In the lab, WSi2 (I4/mmm) shows a highest zone-centre phonon of 450 cm⁻¹ (film, Raman scattering). LDA predicts that hexagonal WSi2 (space group P6222) (+1.6% uniaxial strain along [11-20]) (remark: without LO-TO splitting) has a highest optical phonon frequency at Γ of 427 cm^-1.

PET-MAD-S 1.6 (machine-learned potential) gives GaIrRuCa2Si (space group Pmm2, no. 25) (+6.75% [010]/[100] shear strain) (remark: without LO-TO splitting) a highest optical phonon frequency at Γ of 364 cm^-1.

HSE06 predicts that MoGaO4F (space group P4/nmm, no. 129) (at 4 GPa) (remark: without LO-TO splitting) has a highest optical phonon frequency at Γ of 1047 cm^-1.

HSE06 gives Al5Nb (space group Amm2, no. 38) (remark: without LO-TO splitting) a highest optical phonon frequency at Γ of 327 cm^-1.